compound	symmetry	system	measured	method	remark	calculated band-gap energy [eV]
K2MgGeO4	F-43m	on the lattice of K2MgSnO4	-	HSE06@PBE	-	3.5
SnGe3Te4	R-3m	+0.8% biaxial strain in the (10-10) plane	-	DFT-PBEsol	-	0.0
FeSi-type ruthenium monosilicide	P213	-	band gap 0.26 eV (electrical transport)	r²SCAN0	doubtful: the step to a band edge, which was taken from another method's bands, may not hold here	1.5
monoclinic As4Cr4CsK	C2/m	under an applied pressure of 1 GPa	-	LAK	-	0.0
tetragonal GeInScSe4	I-4m2	ε_biax = +3% in the (001) plane	-	DFT-PBEsol	-	0.0
silicon phosphide	-	nanosheet, in the GeP lattice	-	DFT-PBEsol	-	1.4
orthorhombic lead bromide	Cmce	ε_biax = +2% in the (001) plane	unstrained PbBr2 (Pnma): optical gap 3.93 eV (8 K, two-photon excitation spectroscopy)	PBE0@PBE	-	4.0
tetragonal CaH4Rb2	I4/mmm	-	-	HSE06@PBE	-	4.5
trigonal InN3Sc2	P-3m1	-	-	GW (G₀W₀@PBE)	-	2.0
Ni2Ge	P63/mmc	at 9 GPa	-	vdW-DF	-	0.0
rhombohedral Al5Mo	R-3c	-	-	DFT-r2SCAN	-	0.0
tetragonal ordered Ge2.5Si0.5N4	I-4	-	-	DFT-PBE	-	2.5
tetragonal CHfNTi	P4/mmm	ε_biax = +2% in the (001) plane	-	DFT-r2SCAN	-	0.0
cubic CdCo2Fe	Fm-3m	-	-	LDA (VWN)	-	0.0
monoclinic Ge3Se2SnTe2	Pm	-	-	rev-vdW-DF2	-	0.3
CaCo2O4	Pnma	-1% uniaxial strain along [100]	-	DFT-HSE06	-	3.5